Simulation summary

When La2Mn2O3Se2 in I4/mmm is calculated with DFT-r2SCAN, the maximum local magnetic moment is 3.92 μB, the magnetization is 0.00 T and the energy gain of the FM state over the most stable alternative spin configuration is -172 meV per magnetic atom. As measured, La2Mn2O3Se2 (I4/mmm) has an ordered moment of 4.147 μB (for Mn, 6 K, neutron powder diffraction).
We ran band alignment in G0W0 (on r2SCAN's bands) on the Zn₂CaAs₂ (10-11) surface in P-3m1 (remark: about 0.6 eV more on a face of like energy) and found that its E_vac − E_VBM at the G0W0 level is 4.58 eV and its depth of the G0W0 conduction band minimum below the vacuum level at the most stable surface is 3.14 eV.
We ran r2SCAN, against HSE06's band edges on a Mn_Mg center in ordered inverse spinel magnesium indate in P4₁22 and found that its depth ΔE of the deepest defect level from the closer of Ec and Ev is 0.96 eV.
When NiAs-type vanadium monophosphide is calculated with DFT-r2SCAN, the area fraction of {0001} facets in the Wulff shape is 0.0 %.
When Mg₂NaKSi₄O₁₀F₂ in C2 is calculated with DFT-HSE06, the theoretical bandgap energy is 7.33 eV.
We ran DFT-r2SCAN on the (11-26) surface of Fe3CoGa in R-3m and found that its γ_surf is 2.33 J/m².
When Al₆Ge₅ in R-3c (start: r²SCAN) is calculated with G0W0@r2SCAN, the minimum direct gap from r²SCAN-based G₀W₀ is 1.13 eV and the difference between the direct and fundamental band gaps (G0W0 from r2SCAN) is 0.26 eV.
We ran DFT-r2SCAN on the cubic Laves phase Pt₂Ca (1 1 0) surface and found that its γ_surf is 1.46 J/m².
We ran DFT-r2SCAN on Zn₂PtTi in Fm-3m and found that its net magnetization is 0.00 μB per atom.
We ran r2SCAN, harmonic on TaRuO₄ in I4₁md and found that its r2SCAN-calculated lowest optical vibrational frequency at Γ (minus sign for imaginary modes) is 126 1/cm, its highest optical phonon frequency at the Gamma point calculated with r2SCAN without LO/TO splitting is 803 1/cm, its lowest r2SCAN vibrational frequency among modes that double the unit cell (negative for an imaginary mode) is 59 1/cm, its softest unstable phonon frequency calculated with the r2SCAN functional (negative, or 0 if there is none) is 0 1/cm, its maximum phonon wavenumber at the r2SCAN level is 806 1/cm and its avg. phonon freq. (DFT, r2SCAN) is 380 1/cm.
We ran r2SCAN+rVV10 on alpha-boric oxide and found that its energy of the self-trapped hole level above the valence band maximum is 2.17 eV and its energy gain upon hole self-trapping is 0.776 eV.
We ran r2SCAN+U on alpha-AgGaO2 in R-3m and found that its heat of formation is -1.50 eV/atom.
We ran r2SCANh on Sn₄CuSr₂₃O₃₂ in P2/m (remark: the magnetic order is undecided) and found that its maximum local magnetic moment is 0.68 μB and its magnetization is 0.01 T.
When the (001) surface of Nb2NiSi2 in C2/m (no spin) is calculated with DFT-r2SCAN, the work function φ is 4.82 eV.
We ran DFT-r2SCAN on hafnium diphosphide (HfP₂) in Pnma and found that its average volume per atom is 16.4 Å³/atom.
We ran DFT-r2SCAN on the (01-18) surface of LaMg2Ni9 in R-3m and found that its γ_surf is 1.79 J/m².
When the (0001) surface of HfNi3 in R-3m (no spin) is calculated with r2SCAN+rVV10, the γ_surf is 2.64 J/m².
We ran DFT-HSE06 on tetragonal perovskite lead titanium oxide (remark: or more) and found that its largest principal electron effective mass (HSE06) is 50 m0.
We ran the study of adsorption in HSE06+D4 (starting from r2SCAN's structures) on the V₃Fe₂CuO₁₂ (0 1 -1) surface in P-1 (slab: large) and found that its energy change on hydrogen adsorption using the HSE06 hybrid functional with Grimme's D4 dispersion is -2.72 eV.
When the GaPdV₆ (2 1 1) surface in Pm-3 is calculated with DFT-r2SCAN, the work function φ is 4.00 eV.
When thorium orthogermanate (ThGeO₄) in I4₁/amd is calculated with DFT-HSE06, the theoretical bandgap energy is 5.82 eV.
We ran r2SCANh on Zn16Ta7NbN24 in Pm and found that its theoretical Eg (with SOC) is 3.33 eV, its theoretical density is 7.56 g cm⁻³ and its decomposition energy (negative if stable) is 0 meV atom⁻¹.
When the CdMg₄Ca₇O₁₂ (11-20) surface in P3m1 is calculated with DFT-r2SCAN, the γ_surf is 1.16 J/m².
When MnZnSi₂O₆ in C2/c is calculated with r2SCAN+U, the average volume per atom is 11.5 Å³/atom.